Q: What does r2SCAN give for Ca4RhIn in C2/c?
A: The volume is 29.7 Å^3/atom.

Q: What does r2SCAN+rVV10 give for RbTlGeS3 in #12?
A: The volume is 28.3 Å^3/atom.

Task: estimate the r2SCAN result for Pr2O2Se in P-3m1.
Answer: volume 20.1 Å^3/atom
Experimentally, it has a volume of 19.57 Å³/atom (diffraction).

Task: estimate the r2SCAN result for 27R-SiC in #160.
Answer: volume 10.3 Å^3/atom
As measured, it has a volume of 10.34 Å³/atom (27-layer polytype, diffraction).

Q: What does r2SCAN+rVV10 give for CuHgSeI in #55?
A: The volume is 27.6 Å^3/atom.

Q: What does r2SCANh give for Ba2Ta2O7 in #63?
A: The volume is 14.7 Å^3/atom.

Q: What does r2SCAN+rVV10 give for Ba4Ga4SnSe12 in P-421c?
A: The volume is 28.8 Å^3/atom.
In experiments on it, the volume is 28.69 Å³/atom (153 K, diffraction).

Q: What does HSE06 give for Be4Te3Se in #115?
A: The volume is 20.9 Å^3/atom.

Task: estimate the r2SCAN result for Sn2TeS in #11.
Answer: volume 29.1 Å^3/atom

Q: What does r2SCAN give for Pt8Ga in #139?
A: The volume is 15.1 Å^3/atom.

Q: What does r2SCAN+rVV10 give for Sr(SH)I in #186?
A: The volume is 29.3 Å^3/atom.

Task: estimate the HSEsol result for SrZrP2 in R-3m.
Answer: volume 22.3 Å^3/atom

Task: estimate the r2SCAN+U result for Ba2Mo3O10 in C2/m.
Answer: volume 13.6 Å^3/atom

Task: estimate the r2SCAN+U result for U3O7F in Amm2.
Answer: volume 15.6 Å^3/atom

Q: What does HSEsol give for CdAsP in #24?
A: The volume is 23.0 Å^3/atom.

Q: What does r2SCAN+U give for Cr2O3 in R-3c?
A: The volume is 9.7 Å^3/atom.
In experiments on it, the volume is 9.64 Å³/atom (diffraction).